Calculations on orthorhombic Nb1 Ru1 (space group Cmcm, orthorhombic) with MACE-MPA-0 (machine-learned potential) yield a volume of 16.4 Å³/atom. In the lab, Nb1 Ru1 (P4/mmm) shows a volume of 15.21 Å³/atom (diffraction).